1. BiNiSbTe$_{4}$, freestanding sheet: MS2 electron affinity 4.10 eV
2. zinc-blende HgS: PBEsol+U volume 25.5 Å³ per atom; vs expt.: volume = 25.05 Å³/atom (diffraction)
3. monoclinic GaAl$_{2}$In$_{3}$P$_{3}$As$_{3}$ (space group Cm): r2SCAN+rVV10 calculated smallest direct gap 1.497 eV
4. Na3SbSeS3 (space group R3m), -0.75% biaxial strain in the (0001) plane: LDA (remark: doubtful) electron effective mass 0.72 electron masses
5. Nb3MoS7Se (space group P3m1), +1% biaxial strain in the (0001) plane: LDA (remark: doubtful) density of states within about 0.4 eV of the Fermi level 0.542 states/eV per atom
6. LaYCr2O6 (space group R3), +1% uniaxial strain along [0001]: GGA-PBE mean transverse strain 0.054 %
7. orthorhombic Fe$_{2}$OF$_{3}$ (space group Cmcm), ε$_{biax}$ = -1% in the (001) plane: PET-OMat-S (machine-learned potential) (remark: not the ground state) energy relative to the unstrained cell 1.241 meV/atom, mean in-plane stress, positive in tension -1.663 GPa
8. monoclinic Sn$_{5}$Si$_{7}$ (space group Cm), ε$_{biax}$ = +2% in the (001) plane: GFN1-xTB (tight binding) volume 26.4 Å³ per atom
9. orthorhombic CuAgS (space group Pnma): AM05 volume 16.9 Å³ per atom; vs expt.: CuAgS (Pmc21): volume = 17.63 Å³/atom (120 K, diffraction)
10. monoclinic AgLi$_{5}$Cl$_{6}$ (space group C2/m): LDA volume 16.2 Å³ per atom
11. orthorhombic GaAl$_{3}$Sr (space group F222): GGA-PBE lattice constant a 6.335 Å, lattice constant b 6.358 Å, lattice constant c 11.10 Å, density 3.541 g/cm³, mean distance to the nearest neighbour 2.803 Å
12. L12 TiZn3 (space group Pm-3m): LAK density of states within about 0.2 eV of the Fermi level 0.743 states/eV per atom, mean Fermi velocity 3.866 10⁵ m/s
13. tetragonal HfMgO$_{3}$ (space group I4/mcm): r²SCAN (remark: doubtful: it includes the strain energy of another functional's geometry) formation energy -3.17 eV per atom
14. Ce2AuO4 (space group I4/mmm): SevenNet-l3i5 (machine-learned potential) bulk modulus 150 GPa
15. HfW2ZrO8 (space group P2/m): GGA-PBEsol density 8.891 g/cm³, mean distance to the nearest neighbour 2.002 Å, lattice constant a 4.888 Å, lattice constant b 2.969 Å, lattice constant c 9.851 Å, β of the conventional cell 90.86 °
16. monoclinic MoPt$_{2}$SnS$_{8}$ (space group Cm): r2SCAN+rVV10 (remark: doubtful: the average over energy may be far from the value at the Fermi level itself, and can even change the other way) density of states within about 0.4 eV of the Fermi level 0.288 states/eV per atom
17. Ti4MoN5 (space group R-3m), +1.5% uniaxial strain along [0001]: GGA-PBE calculated band gap 0.00 eV
18. orthorhombic TaFeS$_{4}$ (space group Cmmm): GGA-PBE density of states within about 0.4 eV of the Fermi level 0.637 states/eV per atom, largest spin moment on one atom 1.291 μB
19. CdZnSSe (space group P3m1), +0.75% biaxial strain in the (0001) plane: HSE06@PBE calculated smallest direct gap 1.671 eV; vs expt.: Cd0.5Zn0.5S0.5Se0.5 (wurtzite, P63mc): band gap = 2.43 eV (film, 300 K, optical transmission)
20. ordered W$_{0.5}$Mo$_{0.5}$STe, freestanding sheet: GGA-PBEsol calculated band gap 1.38 eV
21. rhombohedral LiAsF$_{6}$ (space group R$\bar{3}$), -3% strain applied along the [11$\bar{2}$0] axis: LDA volume 10.2 Å³ per atom
22. trigonal Pt$_{2}$ZrSe$_{6}$ (space group P$\bar{3}$m1), +1% strain applied along the [1$\bar{1}$00] axis: PBE+D3(BJ) mean transverse strain -0.310 %
23. rhombohedral GaIn$_{2}$ScO$_{6}$ (space group R3): LDA (remark: without LO-TO splitting) highest zone-center phonon 637 cm⁻¹
24. rhombohedral InBN$_{2}$ (space group R$\bar{3}$m): HSE06@PBE calculated smallest direct gap 1.646 eV
25. trigonal Ga$_{2}$InBSb$_{4}$ (space group P3m1): PET-OMat-S (machine-learned potential) volume 28.5 Å³ per atom
26. trigonal ordered HfW$_{0.5}$Mo$_{1.5}$N$_{3}$ (space group P3m1), +1.6% strain applied along the [0001] axis: PET-OMAD-S (machine-learned potential) volume 10.5 Å³ per atom
27. monoclinic Sc$_{2}$YN$_{3}$ (space group P2$_{1}$/m): r²SCAN (remark: doubtful) electron effective mass 0.23 electron masses
28. tetragonal Cu$_{3}$Ni$_{2}$ (space group I4/mmm), +1% strain applied along the [110] axis: GGA-PBEsol volume 10.9 Å³ per atom
29. ZnHgI4 (space group P-4m2), -1.2% biaxial strain in the (001) plane: PBE+D3(BJ) lowest optical phonon at the zone centre (negative if imaginary) 12.71 cm⁻¹
30. tetragonal ordered SrTi$_{0.5}$Zr$_{0.5}$O$_{3}$ (space group P4/mmm): MACE-MPA-0 (machine-learned potential) volume 13.6 Å³ per atom
31. hexagonal perovskite NiRbCl$_{3}$, ε$_{biax}$ = -2% in the (0001) plane: GGA-PBEsol magnetic moment 0.40 μB per atom
32. BaSrTi2O6 (space group Pm), +0.8% biaxial strain in the (100) plane: GGA-PBEsol energy relative to the unstrained cell 0.878 meV/atom, mean in-plane stress, positive in tension 1.562 GPa